Task: estimate the PBE result for β-Sn [I41/amd] (+4.5% biaxial strain in the (001) plane) (remark: without LO-TO splitting).
Answer: highest-frequency Γ mode without LO–TO splitting 87 cm⁻¹
As measured, Sn (β-Sn, I41/amd) has a highest zone-centre phonon of 126.6 cm⁻¹ (Γ5 mode, zero-pressure value of fit to pressure data, Raman spectroscopy).

Q: What does PET-OMAD-S (machine-learned potential) give for rhodium dioxide [P4$_2$/mnm] (remark: without LO-TO splitting)?
A: The highest-frequency Γ mode without LO–TO splitting is 730 cm⁻¹.

Task: estimate the PBEsol result for cesium potassium antimonide [Fm-3m] (remark: without LO-TO splitting).
Answer: highest-frequency Γ mode without LO–TO splitting 110 cm⁻¹

Q: What does PET-OMAD-S (machine-learned potential) give for CdGeN2 [R3m] (remark: without LO-TO splitting)?
A: The highest-frequency Γ mode without LO–TO splitting is 836 cm⁻¹.

Q: What does PET-OMat-S (machine-learned potential) give for rhombohedral CaSnN2 [R-3m] (remark: without LO-TO splitting)?
A: The highest-frequency Γ mode without LO–TO splitting is 768 cm⁻¹.

Q: What does PBEsol give for LaCu2 [P6/mmm] (remark: without LO-TO splitting)?
A: The highest-frequency Γ mode without LO–TO splitting is 191 cm⁻¹.

Q: What does PET-OMAD-S (machine-learned potential) give for TlYTe$_2$ [R-3m] (remark: without LO-TO splitting)?
A: The highest-frequency Γ mode without LO–TO splitting is 176 cm⁻¹.

Task: estimate the PBEsol result for WC-type niobium nitride (biaxially strained by +1% in the (11-20) plane) (remark: without LO-TO splitting).
Answer: highest-frequency Γ mode without LO–TO splitting 522 cm⁻¹

Task: estimate the PBEsol result for SrGaSiH [P3m1] (remark: without LO-TO splitting).
Answer: highest-frequency Γ mode without LO–TO splitting 1107 cm⁻¹

Q: What does PBEsol give for B2 MgAu [Pm-3m] (-2.4% uniaxial strain along [001], other dimensions held) (remark: without LO-TO splitting)?
A: The highest-frequency Γ mode without LO–TO splitting is 218 cm⁻¹.

Q: What does PET-OMAD-S (machine-learned potential) give for molybdenum phosphide [P-6m2] (-1.5% axial strain along [11-20] at fixed cross-section) (remark: without LO-TO splitting)?
A: The highest-frequency Γ mode without LO–TO splitting is 410 cm⁻¹.
When unstrained MoP (P-6m2) is measured, the highest zone-centre phonon is 409 cm⁻¹ (single crystal, Raman at room temperature).

Task: estimate the PBEsol result for nickeline (NiAs) [P63/mmc] (at 5 GPa) (remark: without LO-TO splitting).
Answer: highest-frequency Γ mode without LO–TO splitting 317 cm⁻¹